Calculated properties

## AlB2-type HfB$_{2}$, r2SCAN-optimized structure
RPA results
bulk modulus: 262 GPa
experiment: bulk modulus = 282 GPa (powder, radial X-ray diffraction under pressure)

## rock-salt BaTe
HSE06 results
calculated band gap: 2.33 eV

## ZnSeO3 [Pbca]
HSEsol results
energy of formation: -1.18 eV per atom
experiment: ZnSeO3 (phase not stated): formation enthalpy = -155.9 kcal/mol (298 K)

## Cs$_{3}$Sb$_{2}$Br$_{9}$ [P$\bar{3}$m1, #164]
optB88-vdW results
volume: 37.2 Å³ per atom
experiment: volume = 37.80 Å³/atom (diffraction)

## C14 Laves phase TaFe$_{2}$
HSEsol results
energy of formation: -0.01 eV per atom
experiment: formation enthalpy = -13.8 kcal/mol (298 K)

## CsCl-type TlBr
PET-OMat, harmonic, on a structure that the potential relaxed and DFT didn't results
remark: too near zero to be told from an imaginary frequency; without LO-TO splitting
top optical phonon: 15 cm⁻¹
experiment: zone-centre TO phonon = 43 cm⁻¹ (table mostly at 300 K)

## L12 Mn$_{3}$Ir
MS2 results
energy of formation: -0.29 eV per atom

## RbH2PO4 [I-42d]
revPBE+D3 results
lattice constant a: 7.580 Å
lattice constant c: 7.362 Å
experiment: a = 7.608, c = 7.296 Å (298 K)

## tetragonal LaOCl
rVV10 results
lattice constant a: 4.144 Å
lattice constant c: 6.954 Å
experiment: a = 4.109, c = 6.865 Å (PbFCl type)

## NaInO$_{2}$ [R$\bar{3}$m, #166]
HSE06+D3 results
calculated least direct gap: 3.90 eV
experiment: band gap = 3.9 eV (powder)

## pyrite FeS2 [Pa-3]
PBEsol results
electronic permittivity: 20.5
experiment: electronic permittivity = 21.32 (infrared reflectivity oscillator fit)

## skutterudite CoAs3 [Im-3]
r2SCAN+rVV10 results
elastic constant C33: 278 GPa
elastic constant C44: 90.3 GPa
elastic constant C66: 90.3 GPa

## Ca(OH)$_{2}$ [P$\bar{3}$m1, #164]
r2SCAN+rVV10 results
energy of formation: -2.05 eV per atom
experiment: formation enthalpy = -986.1 kJ/mol (298.15 K, assessed experimental reference value)

## Rb$_{2}$CO$_{3}$ [P2$_{1}$/c, #14]
B3LYP results
energy of formation: -1.85 eV per atom
experiment: formation enthalpy = -269.6 kcal/mol (298 K)

## Hf$_{5}$Sn$_{3}$ [P6$_{3}$/mcm, #193]
MACE-MPA-0 (a learned potential that was trained on PBE), at its own relaxed structure and not DFT's results
volume: 22.2 Å³ per atom
experiment: volume = 21.79 Å³/atom (diffraction)

## GaMo$_{4}$S$_{8}$ [F$\bar{4}$3m, #216]
PBE0 results
net moment: 0.08 μB per atom

## wolframite-type MgMoO4 [P2/c]
HSE06 results
energy of formation: -2.28 eV per atom
experiment: MgMoO4 (C2/m): formation enthalpy = -335.5 kcal/mol (298 K)

## HfAu [P4/nmm, #129]
revPBE results
volume: 20.0 Å³ per atom

## bytízite (Cu$_{3}$SbSe$_{3}$), r2SCAN-optimized structure
PBE0 results
calculated least direct gap: 2.16 eV

## Ba2YCu4O8 [Cmmm]
B3LYP results
volume: 14.1 Å³ per atom
experiment: volume = 13.47 Å³/atom (diffraction)

## stannite Cu2ZnGeSe4 [I-42m]
PBEsol results
energy of formation: -0.34 eV per atom

## AsSeI [P2$_{1}$/c, #14], using the r2SCAN-rVV10 relaxed structure
TASK results
calculated least direct gap: 2.05 eV

## cubic spinel ZnGa$_{2}$O$_{4}$
r2SCAN results
volume: 10.4 Å³ per atom

## La$_{4}$InSbS$_{9}$ [P4$_{1}$2$_{1}$2, #92]
PBEsol results
lattice constant a: 10.170 Å
lattice constant c: 28.055 Å
experiment: a = 10.273, c = 28.312 Å (293 K, diffraction)